First-principles data

We ran DFT-HSE06 on empressite (AgTe) and found that its length of lattice vector a is 20.317 angstrom, its b-axis length is 8.916 angstrom and its lattice parameter c is 4.749 angstrom. In the lab, AgTe (Pnma) shows a = 20.1, b = 8.882, c = 4.614 Å (diffraction, on the paper's own axes).
When barium manganese fluoride [Cmc2₁] is calculated with r²SCAN+D4 (remark: in its own antiferromagnetic order), the net spin moment is 0.00 μB per atom.